rutile SnO2 in P42/mnm by PBE0 → calculated smallest direct gap 3.103 eV [expt.: band gap 3.8 eV (rutile, powder, UV-vis-NIR diffuse reflectance)]
tetragonal BaAl2HfO6 in P4/mmm, #123 by r²SCAN (remark: doubtful: it includes the strain energy of another functional's geometry) → formation energy from the elements -3.2 eV per atom